Computed values

Formula & Space group & System & Method & Remark & Top optical phonon [cm-1] & observed \\
\hline
ordered YFe$_{4}$Si$_{0.5}$Ge$_{0.5}$ & Immm, orthorhombic & - & PET-OMat-S (machine-learned potential) & without LO-TO splitting & 370 & - \\
Nb2Pt & I4/mcm & - & PBEsol & without LO-TO splitting & 269 & - \\
CH$_{3}$F$_{2}$NOS & P$\bar{1}$, triclinic & - & r2SCAN+D3(BJ) & without LO-TO splitting & 3153 & - \\
WSi$_{8}$ & I4/mmm, tetragonal & - & PBEsol & without LO-TO splitting & 347 & - \\
carbon dioxide-III & Cmce, orthorhombic & - & rev-vdW-DF2 & without LO-TO splitting & 2349 & CO2 (alpha-CO2 (cubic), Pa-3): highest zone-centre phonon 2344 cm⁻¹ (film, 65 K, infrared transmission spectroscopy) \\
Ta$_{4}$Zr$_{3}$W & P4/mmm, tetragonal & - & PET-OMAD-S (machine-learned potential) & without LO-TO splitting & 182 & - \\
ordered Sn$_{0.3}$Si$_{0.7}$ & Cm, monoclinic & - & PET-OMat-S (machine-learned potential) & without LO-TO splitting & 462 & - \\
ScZrP$_{2}$ & P4/mmm, tetragonal & - & PET-OMAD-S (machine-learned potential) & without LO-TO splitting & 346 & - \\
Mg$_{6}$FeCoC$_{8}$ & P$\bar{1}$, triclinic & - & PET-OMat-S (machine-learned potential) & without LO-TO splitting & 1587 & - \\
In2Al4As5Bi & P3m1 & - & SOGGA & without LO-TO splitting & 359 & - \\
In$_{4}$B$_{2}$P$_{5}$Sb & P3m1, trigonal & - & PET-OMat-S (machine-learned potential) & without LO-TO splitting & 730 & - \\
MnFe$_{3}$N$_{4}$ & P$\bar{4}$3m, cubic & - & PET-OMat-S (machine-learned potential) & without LO-TO splitting & 588 & - \\
V$_{4}$Fe$_{2}$NiPtSn$_{4}$ & I$\bar{4}$, tetragonal & - & PBEsol & without LO-TO splitting & 286 & - \\
PuIr3B2 & P6/mmm & - & MACE-MPA-0 (machine-learned potential) & without LO-TO splitting & 653 & - \\
carbon bisulfide & P4$_{2}$/mnm, tetragonal & under 1.5 GPa & HSE06+D3 & without LO-TO splitting & 1549 & CS2 (Cmce) at ambient pressure: highest zone-centre phonon 1530 cm⁻¹ (ATR infrared) \\
sodium hydroselenide & P2$_{1}$/m, monoclinic & - & PBE0 & without LO-TO splitting & 2368 & - \\